According to r²SCANh, sodium tantalate (R3̄c) has a net magnetic moment of 0.00 μB per atom.
According to r2SCAN, dinickel boride (I4/mcm) has a volume of 8.5 Å³ per atom. Experiment gives it a volume of 8.82 Å³/atom (diffraction).
According to r²SCAN+rVV10, Ga₂GeTe (Pmc2₁) has a volume of 26.1 Å³ per atom.
At the AMSET without the carriers' screening of phonons (r²SCAN's bands fitted to HSE06's, with spin-orbit coupling) level, HfSn₂O₄ (P4₂/mbc) (temperature: 900, bands: hse06, carriers: holes, doping: 19) shows a mobility of holes at 900 K by AMSET of 1 cm²/(V s), a mobility of holes at 900 K by AMSET along the second-best axis of 1 cm²/(V s), a share of polar phonons in the pure crystal's scattering of holes at 900 K of 93 %, a rate at which polar phonons scatter holes in the pure crystal at 900 K of 686.0 per ps, a mobility with 10¹⁹ holes per cm³ at 900 K by AMSET of 1 cm²/(V s) and a conductivity with 10¹⁹ holes per cm³ at 900 K by AMSET of 2 S/cm.
At the r²SCAN+rVV10 level, Sn₃SbTe₂ (P3̄m1) shows a theoretical band gap of 0.00 eV.
At the r2SCAN level, LaNiP (P6₃/mmc) shows a shear modulus of 51 GPa and a Young's modulus of 133 GPa.
At the r²SCAN+U with the gap of HSE06, with independent particles level, CrTi₂V₂O₈ (P1) shows a film's extinction coefficient k at 193 nm of 1.04 and a film's refractive index n at 193 nm of 2.39.
At the r²SCAN+U level, AgNbWO₆ (F4̄3m) shows a formation energy of -2.14 eV per atom.
At the r²SCAN+rVV10 level, CsAuSiTe₃ (P2₁3) shows a bulk modulus of 18 GPa.
According to r²SCAN, from the Fermi surface, PaOsGe (Pnma) has a mean plasma frequency of 1.89 eV.
At the PBEsol level, the (210) RuBeP surface (Pnma) shows a work function of 4.67 eV.
According to HSE06, AuSiAs (R3m) has a theoretical least direct gap of 1.96 eV.